With DFT-LDA, we obtain for gallium on a lattice site (GaSn) in α-Sn (Fd-3m) (1/32 substitution) (remark: doubtful) a substitution energy of -0.03 eV.
Calculations on a bismuth atom occupying a selenium lattice site (BiSe) (site 4 of 4) in CdMn3Se4 (P3m1) (+2.4% equibiaxial strain parallel to (0001), Bi doping level 25%) with GGA-PBE yield a total spin moment per cell of 14 Bohr magnetons and a maximum local spin moment of 4.368 Bohr magnetons.
Calculations on rutile TiO2 (P42/mnm) with PET-MAD-S 1.6+D3(BJ) (machine-learned potential) yield an atomic volume of 10.3 Å³ per atom. Experiment gives TiO2 (P42/mnm) a volume of 10.40 Å³/atom (diffraction).
Calculations on the In2GaP3 (11-20) surface (P3m1) (film thickness 4.1 Å) with GGA-PBEsol yield an average nearest-neighbor distance of 2.390 Å, a height difference between the highest and lowest nuclei in the film of 2.656 Å and a shortest nearest-neighbor distance of 2.288 Å.
Calculations on the (11-20) surface of Al4PBi2Sb (P3m1) (8.7 Å film) with GGA-PBE yield a surface formation energy of 0.31 J m⁻².
With Stillinger-Weber (force field), we obtain for ordered Zn0.4Cd0.6S0.8Te0.2 (I-4m2) a second-order elastic constant C44 of 27.21 GPa, a highest zone-center phonon frequency of the computed cell of 435.2 cm⁻¹ and an E_mix (ref. Zn5S4Te and Cd5S4Te, both I-4m2) of 14.94 meV per atom.
With MACE-MPA-0 (machine-learned potential), we obtain for ScHf4N5 (I4/m) (remark: without LO-TO splitting) a highest phonon wavenumber at q = 0 (without LO–TO splitting) of 485 cm⁻¹.
With WC, we obtain for B2 BeNi a D(E) averaged from about 0.2 eV below to about 0.2 eV above EF of 0.472 states/eV per atom and an avg. Fermi velocity vF of 4.558 10⁵ m/s.